Computed values

PbCd4Se5 (Imm2, #44); PET-MAD-S 1.6 (machine-learned potential); V/N: 31 A^3/atom
HZO(100) slab (Pmmn, #59), film thickness 3.6 Å; HSE06@PBE; E_vac − E_VBM: 7.3 eV
cubic indium phosphide (F-43m, #216), neutral v_In center, 32-atom host supercell, P-rich regime; r2SCAN+D4 (remark: doubtful: it includes the strain energy of another functional's geometry); formation enthalpy: 4.2 eV
CrMoCN (P-6m2), (11-20) surface, 6.9 Å film; DFT-r2SCAN (remark: doubtful); work function: 4.1 eV
SnSi11 (P3m1, #156); DFT-PBEsol; calculated occupied-unoccupied gap: 0.000 eV
BaAgO2(001) slab (Cmcm, #63), film thickness 4.4 Å; rev-vdW-DF2; E_vac − E_VBM: 4.5 eV
hcp copper; EAM (force field); V/N: 12 A^3/atom [experiment: Cu (Fm-3m): volume = 11.81 Å³/atom (diffraction)]
GST124 (R3m, #160), ultrathin sheet, thickness of 2 layers; HSEsol (remark: doubtful: the step to a band edge, which was taken from another method's bands, may not hold here); work function: 5.6 eV
tetragonal PbVO3, neutral Va_O center (2-fold site), 30-site supercell; DFT-PBEsol; near-Fermi-level density of states (DOS, window half-width ≈ 0.4 eV): 0.408 states/eV per atom; degree of spin polarisation around E_F: 87.50 %; net spin magnetization integrated over the cell: 6 μ_B; max. atomic spin moment m_s: 0.739 μ_B
Ga2SeS (R3m, #160), ultrathin sheet, layer number N = 1; PBE+D3(BJ) (remark: doubtful); EA: 3.7 eV
hafnium titanate (Pc, #7); LAK (remark: doubtful: it includes the strain energy of another functional's geometry); ΔE_f: -3.7 eV atom⁻¹ [experiment: HfTiO4 (orthorhombic alpha-PbO2 type, disordered, Pbcn): formation enthalpy = -2034 kJ/mol, or -3.513 eV/atom (powder, 298 K, oxide-melt solution calorimetry with tabulated oxide enthalpies)]
Ge2SiC (R3m), (11-20) surface, 5.3 Å film; DFT (LDA); work function: 5.0 eV